1. CoNi3Ag2 (P2/m), in the CoNi3Cu2 lattice: GGA-PBEsol wavenumber of the lowest-lying optical phonon at the Brillouin zone centre (negative if imaginary) 97.73 cm^-1
2. hexagonal BN, under uniaxial strain of +2.4% in the [1-100] direction: evGW0@r²SCAN calculated smallest direct gap 6.490 eV [observed: BN (hexagonal (h-BN), P63/mmc): smallest direct gap 6.4 eV (film, 300 K, photocurrent spectroscopy)]
3. TlBiCl6 (P312), on the lattice of InBiCl6: r²SCAN+D3(BJ) (remark: without LO-TO splitting) highest-frequency Γ mode without LO–TO splitting 252 cm^-1
4. Si5GeSn4 (R3m), external pressure of 2 GPa: GGA-PBEsol (remark: without LO-TO splitting) highest-frequency Γ mode without LO–TO splitting 465 cm^-1
5. γ-GaSe, uniaxial [1-100] strain of +2%, laterally clamped: SevenNet-l3i5+D3(BJ) (machine-learned potential) wavenumber of the lowest-lying optical phonon at the Brillouin zone centre (negative if imaginary) 45.90 cm^-1
6. CrAu3 (Pm-3m): rVV10 atomic volume 17.9 A^3/atom
7. ZnGa2Se3S (Cm): PET-OMat-S+D3(BJ) (machine-learned potential) Hill-averaged shear modulus GH 27.96 GPa, Hill Young's modulus EH 69.77 GPa, frequency of the highest optical mode at Γ in the computed cell 317.4 cm^-1, energy relative to the composition-weighted average of ZnGa2Se4 and ZnGa2S4 in their I-42m forms 4.388 meV/atom, VRH Poisson's ratio 0.247, polycrystalline P-wave velocity 4.112 km s⁻¹
8. Hf3S3Se2Te (P3m1), (0001) plane strained biaxially by +2.25%: HISS calculated bandgap 0.44 eV
9. Lu3TaN4 (Cmmm): HSE electronic density of states near the Fermi level (within about 0.2 eV) 0.170 states/eV per atom
10. Mn2OsSi (F-43m): r²SCAN (remark: not the ground state; doubtful: the run may have ended in a false, metastable or unconverged electronic or spin state) heat of formation -0.20 eV per atom
11. YBrCl2 (P1): r²SCAN+D3(BJ) atomic volume 32.0 A^3/atom
12. GeBi2S4 (R-3m), external pressure of 1.5 GPa: HSE calculated smallest direct gap 1.043 eV
13. NiNbP2 (P6_3/mmc): HSE electronic density of states near the Fermi level (within about 0.2 eV) 0.303 states/eV per atom
14. LaCaNiCu (Amm2): SCAN (remark: doubtful) Fermi velocity averaged over the Fermi surface 3.530 10⁵ m/s
15. In3Ga5P2As6 (R3m): r²SCANh atomic volume 24.0 A^3/atom
16. TlPS3 (Immm), in the CsPS3 lattice: LDA calculated smallest direct gap 1.764 eV
17. Cu2CdPbS2Se2 (C2), +2.4% [010]/[100] shear strain: HSE03 strain energy 1.355 meV/atom, shear stress 0.758 GPa
18. MgZn3Zr4Rh4 (I4mm): GGA-PBEsol polycrystalline P-wave velocity 5.083 km s⁻¹, polycrystalline transverse sound velocity 2.665 km s⁻¹, elastic-constant Debye temperature TD 349.9 K
19. Mg3PbSe4 (Pmmm): GGA-PBEsol polycrystalline transverse sound velocity 2.555 km s⁻¹, elastic-constant Debye temperature TD 298.7 K
20. Ca4Zn2Ni3Ru (Cm): PET-OMat-S (machine-learned potential) heat of formation -0.19 eV per atom
21. NbPdS2 (P-6m2): GGA-PBEsol (remark: without LO-TO splitting) highest-frequency Γ mode without LO–TO splitting 504 cm^-1
22. Fe7Ga (I4/mmm), (110) plane strained biaxially by +1.5%: OFR2 electronic density of states near the Fermi level (within about 0.2 eV) 0.529 states/eV per atom, spin polarization near the Fermi level -20.95 %, maximum local spin moment 2.481 μ_B
23. Cu2GeS3 (Imm2), under uniaxial strain of -0.75% in the [010] direction: r²SCAN+SOC electronic density of states near the Fermi level (within about 0.2 eV) 0.065 states/eV per atom, strain energy 0.364 meV/atom, uniaxial stress (tension positive) -0.843 GPa
24. MgGeF6 (Fm-3m), in the MgTiF6 lattice: evGW@r²SCAN calculated smallest direct gap 12.14 eV
25. PdGa7 (Fm-3m): HSE electronic density of states near the Fermi level (within about 0.2 eV) 0.343 states/eV per atom
26. Y2La4Pd3Pt3 (I4/mmm): GGA-PBEsol electronic density of states near the Fermi level (within about 0.4 eV) 0.767 states/eV per atom, Hill-averaged shear modulus GH 20.62 GPa, Hill Young's modulus EH 57.61 GPa, elastic stiffness constant C11 121.1 GPa, elastic stiffness constant C12 75.78 GPa, elastic stiffness constant C13 79.61 GPa
27. LaNiZnSi (R3m), in the LaNiZnAl lattice: r²SCAN (ρλ)_ab 13.48 10⁻¹⁶ Ω m², ρλ figure of merit for c-axis transport 16.20 10⁻¹⁶ Ω m²
28. In3GaP3As (Pm): HSE atomic volume 24.9 A^3/atom
29. BeCu2SiS4 (I-42m), (100) plane strained biaxially by +1%: GGA-PBEsol (remark: without LO-TO splitting) highest-frequency Γ mode without LO–TO splitting 567 cm^-1
30. In2GaAs2Sb (P3m1), +0.8% uniaxial strain along [0001]: r²SCAN electronic density of states near the Fermi level (within about 0.2 eV) 0.048 states/eV per atom, strain energy 0.549 meV/atom, uniaxial stress (tension positive) 0.769 GPa
31. SrAs2Se4 (P1): GW (G0W0@HSE06) calculated bandgap 2.06 eV
32. Cu2GaBS4 (I-4), +4.5% uniaxial strain along [100], other dimensions held: PET-OMAD-S+D3(BJ) (machine-learned potential) strain energy 13.72 meV/atom, uniaxial stress (tension positive) 6.189 GPa